Computed values

Calculations on HfCoNiSi2 in I-4m2 with GGA-PBEsol yield a lattice constant a of 3.688 Å, a lattice constant c of 9.630 Å, a density of 8.934 g/cm³, a mean distance to the nearest neighbour of 2.356 Å and a shortest distance between two atoms of 2.233 Å.
With r²SCAN, we obtain for Al-site Sn (Sn_Al) (next to 1 Cu and 6 Pt) in Pt3CuAl4 in R3 (25% Sn substitution) a lattice constant a of 6.921 Å, a lattice constant c of 8.915 Å, a mean distance from the doped site to its 7 nearest neighbours of 2.744 Å and a change in volume per atom of 8.067 %.
Calculations on In substituting for Zr in a sheet of HfZrN2Cl2 (1 in 4) with GGA-PBEsol yield a lattice constant a of 3.567 Å, a height between the outermost atoms of 6.289 Å, a mean distance from the doped site to its 4 nearest neighbours of 2.307 Å and a change in area per atom of -0.129 %.
Calculations on SbGaSe2Te in Cm with PBE+D3(BJ) yield a lattice constant a of 18.76 Å, a lattice constant b of 3.948 Å, a lattice constant c of 6.914 Å, a density of 6.233 g/cm³, a mean distance to the nearest neighbour of 2.725 Å and a β of the conventional cell of 96.89 °.
Calculations on Co-site Au (Au_Co) (site 1 of 2) in Co3NiSi8 in Cmmm (1 out of 6) with GGA-PBEsol yield a lattice constant a of 7.614 Å, a lattice constant b of 10.82 Å, a lattice constant c of 3.811 Å, a mean distance from the doped site to its 8 nearest neighbours of 2.488 Å and a change in volume per atom of 4.172 %.
With GGA-PBEsol, we obtain for Al-site Ga (Ga_Al) in CaAl2Si2 in P-3m1 (25% Ga substitution) a lattice constant a of 4.130 Å, a lattice constant c of 6.964 Å, a mean distance from the doped site to its 4 nearest neighbours of 2.516 Å and a change in volume per atom of -0.295 %.
With GGA-PBE, we obtain for β-Sn3N4 in P63/m a lattice constant a of 8.941 Å, a lattice constant c of 3.471 Å, a density of 5.696 g/cm³, a mean distance to the nearest neighbour of 2.052 Å and a shortest distance between two atoms of 2.049 Å. Experimentally, Sn3N4 (γ, spinel, Fd-3m) has a density of 7.42 g/cm³.
With r²SCAN, we obtain for Sn-site In (In_Sn) (site 1 of 2) in ordered Sn0.75Ge0.25O2 in C2/m (1 out of 12) a lattice constant a of 9.332 Å, a lattice constant b of 6.255 Å, a lattice constant c of 4.704 Å, a mean distance from the doped site to its 6 nearest neighbours of 2.129 Å and a change in volume per atom of 0.794 %.
Calculations on Mo substituting for V in V2AlO4 in I41/amd (1 in 8) with GGA-PBE yield a lattice constant a of 5.859 Å, a lattice constant c of 8.322 Å, a mean distance from the doped site to its 6 nearest neighbours of 2.142 Å and a change in volume per atom of 0.596 %.
With r²SCAN, we obtain for Bi2O2Te in I4/mmm a lattice constant a of 3.992 Å, a lattice constant c of 12.79 Å, a density of 9.408 g/cm³, a mean distance to the nearest neighbour of 2.564 Å and a shortest distance between two atoms of 2.345 Å. Measurements on it find a = 3.98, c = 12.7 Å (tetragonal layered).
With GGA-PBEsol, we obtain for In4SnS8 in R3m a lattice constant a of 7.540 Å and a lattice constant c of 18.43 Å.
With GGA-PBE, we obtain for O-site N (N_O) (site 4 of 4) in ordered Ba0.5Sr0.5TiO3 in Cm (8.33% N substitution) a lattice constant a of 5.699 Å, a lattice constant b of 5.672 Å, a lattice constant c of 7.987 Å, a mean distance from the doped site to its nearest neighbour of 2.052 Å and a change in volume per atom of 0.617 %.
With GGA-PBEsol, we obtain for SrTiO3 in R3m a lattice constant a of 5.511 Å, a lattice constant c of 6.754 Å, a density of 5.146 g/cm³, a mean distance to the nearest neighbour of 2.074 Å and a mean distance from Sr to its 12 nearest neighbours of 2.756 Å. In the lab, SrTiO3 (isometric, Pm-3m) shows a density of 5.13 g/cm³ (single crystal).
Calculations on Lu3ScS4 in Pm-3m with r²SCAN yield a lattice constant a of 5.330 Å.
With GGA-PBE, we obtain for Rb substituting for K in K2LiAgS2 in P-4m2 (1 in 8) a lattice constant a of 4.379 Å, a lattice constant c of 7.393 Å, a mean distance from the doped site to its 9 nearest neighbours of 3.361 Å and a change in volume per atom of 1.225 %.
Calculations on ScInO3 in R32 with GGA-PBE yield a lattice constant a of 5.452 Å, a lattice constant c of 14.63 Å, a density of 5.498 g/cm³, a mean distance to the nearest neighbour of 2.112 Å and a mean distance from In to its 6 nearest neighbours of 2.217 Å.